DFT results

When unstrained MnCo2Sn (Fm-3m) is measured, the saturation moment per atom is 1.27 μB (saturation magnetisation). According to r2SCAN, full-Heusler MnCo2Sn (+1.12% shear strain between [110] and [001]) has a net moment of 1.30 μB per atom.
At the PBEsol+SOC level, trigonal V2ZrS5Te (space group P3m1, No. 156) shows a net moment of 0.17 μB per atom.
At the PBEsol+SOC level, tetragonal AgCu2AlO4 (space group I-42m, No. 121) shows a net moment of 0.25 μB per atom.
According to LDA, tetragonal MnCo4 (space group I4/m, No. 87) (remark: doubtful) has a net moment of 0.45 μB per atom.
At the PBEsol level, tetragonal Hf4Fe (space group I4/m, No. 87) (at 6 GPa) shows a net moment of 0.04 μB per atom.
In experiments on Fe (α, bcc), the saturation moment per atom is 2.2 μB (low temperature). According to r2SCAN, A15 Fe (space group Pm-3n, No. 223) has a net moment of 2.68 μB per atom.
According to SOGGA11, cubic ErPtP (space group F-43m, No. 216) has a net moment of 0.94 μB per atom.
At the LAK level, trigonal RuPt3Ni2 (space group P3m1, No. 156) (on the lattice of RuCo3Ni2) shows a net moment of 0.38 μB per atom.
According to AM05, orthorhombic ordered Co5Si0.5Ge0.5 (space group Imm2, No. 44) has a net moment of 1.14 μB per atom.
According to LDA, monoclinic Zr2Co2FeNi (space group C2/m, No. 12) has a net moment of 0.43 μB per atom.
At the WC level, cubic VCr3Ru4 (space group Im-3m, No. 229) shows a net moment of 0.76 μB per atom.
According to r2SCAN+rVV10, tetragonal MgMnCo2 (space group P4/mmm, No. 123) (-0.75% biaxial strain in the (001) plane) has a net moment of 1.00 μB per atom.
According to PBEsol, Au10CoNi (space group I4/mmm) (remark: not the ground state) has a net moment of 0.17 μB per atom.
At the LDA level, SrCaTi2F10 (space group C2) shows a net moment of 0.14 μB per atom.
According to r2SCAN+D3(BJ)-ATM, rhombohedral TiVMo2O6 (space group R3, No. 146) (+3.6% biaxial strain in the (0001) plane, other dimensions held) (remark: doubtful: the cells may be in different spin or electronic states, so their differences needn't come from the stated change) has a net moment of 0.54 μB per atom.
According to r2SCAN+SOC, trigonal ZrNb2ReS8 (space group P3m1, No. 156) (remark: doubtful: the cells may be in different spin or electronic states, so their differences needn't come from the stated change) has a net moment of 0.03 μB per atom.
At the SOGGA11 level, rhombohedral SrCrF6 (space group R-3m, No. 166) shows a net moment of 0.25 μB per atom.
At the LDA (VWN) level, tetragonal TaCo3 (space group I4/mmm, No. 139) shows a net moment of 0.51 μB per atom.
At the PBEsol level, orthorhombic Ni5Si (space group Cmmm, No. 65) shows a net moment of 0.05 μB per atom.
At the HSE12 level, hexagonal VFeBi (space group P63/mmc, No. 194) (remark: doubtful: the cell isn't fully relaxed) shows a net moment of 1.97 μB per atom.
At the r2SCAN level, orthorhombic TiAg (space group Pmma, No. 51) (+1.2% biaxial strain in the (010) plane) shows a net moment of 0.68 μB per atom.
At the LDA level, ReRhCoSi (space group F-43m) shows a net moment of 0.30 μB per atom.
According to HSE06, orthorhombic IrNi5 (space group Cmmm, No. 65) (-2.25% biaxial strain in the (010) plane) (remark: doubtful: the cell isn't fully relaxed) has a net moment of 0.91 μB per atom.
According to r2SCAN, perovskite YRuO3 (+2.4% biaxial strain in the (010) plane) has a net moment of 0.20 μB per atom.
At the HSE06 level, tetragonal CrAsSiO (space group P4/nmm, No. 129) shows a net moment of 0.00 μB per atom.
At the HSE06 level, orthorhombic ordered Fe2Sb0.5As0.5 (space group Imma, No. 74) shows a net moment of 2.03 μB per atom.
According to vdW-DF-cx, hexagonal Mo3Co2Ni (space group P-6m2, No. 187) (on the lattice of Mo3Ru2Ni) (remark: doubtful) has a net moment of 0.18 μB per atom.
At the r2SCAN level, orthorhombic HfZr2VN4 (space group Pmmm, No. 47) shows a net moment of 0.27 μB per atom.
At the PBEsol+SOC level, tetragonal Tl2MnSnTe4 (space group I-42m, No. 121) shows a net moment of 0.00 μB per atom.
When BaFeO3 (cubic perovskite, Pm-3m) at ambient pressure is measured, the saturation moment per atom is 0.7 μB (powder, in a saturating field, magnetisation). According to sX-LDA, cubic BaFeO3 (space group Pm-3m) (at 1.5 GPa) has a net moment of 0.80 μB per atom.
At the HSE06 level, tetragonal Ag2CoSiO4 (space group I-42m, No. 121) shows a net moment of 0.38 μB per atom.
According to HSE06, scheelite-type GdVO4 has a net moment of 1.17 μB per atom.